DFT results

crystal, space group, system, functional, calculated smallest direct gap [eV], experiment
r-BN, R3m, "+2% biaxial strain in the (0001) plane, other dimensions held", DD-RSH-CAM, 7.103, "BN (hexagonal (layered), P63/mmc): smallest direct gap = 6.42 eV (film, 300 K, photocurrent excitation spectroscopy)"
Sc2InYN4, R3m, -, vdW-DF-cx, 1.530, -
CdInGaSe₂Te₂, C2, -, HSEsol, 1.753, -
chalcopyrite CuGaTe2, I-42d, +1.5% uniaxial strain along [001], RS-DDH, 1.013, "CuGaTe2 (I-42d): band gap = 1.24 eV (300 K, p-type)"